DFT results

crystal  symmetry  theory  volume [Å^3/atom]  expt.
monoclinic Fe1 H1 O4 V1  Cc  HSE06  9.0  -
rhombohedral Co9 Ni8 Th2  R-3m  r2SCAN  12.7  -
tetragonal Er1 Ge1 Ti1  P4/nmm  PBE  20.7  volume = 20.22 Å³/atom (diffraction)
chalcopyrite CuGaTe2  I-42d  r2SCAN  27.3  -